Simulation summary

When EuSe$_{3}$ in #113 is calculated with r2SCAN+rVV10 (remark: the magnetic order is undecided), the largest atom-resolved magnetic moment is 6.85 Bohr magnetons, the volume magnetization μ$_{0M}$ is 0.83 T, the Fermi-level spin polarization magnitude is 60 % and the magnetic energy difference ΔE = E$_{other}$ − E$_{FM}$ (lowest-energy other order) is 1 meV per magnetic atom.
We ran r²SCAN on AlPO$_{4}$ in #5 and found that its formation energy is -2.85 eV/atom. In experiments on AlPO4 (P3221), the formation enthalpy is -1734 kJ/mol (298.15 K, HF solution calorimetry of Juza et al.).
When Si2O3ClF in Pc is calculated with r2SCAN+rVV10, the average volume per atom is 17.3 Å³ per atom.
When CrBaCsF$_{5}$ in #139 is calculated with r2SCAN+U+rVV10, the total magnetic moment per atom is 0.00 μB per atom.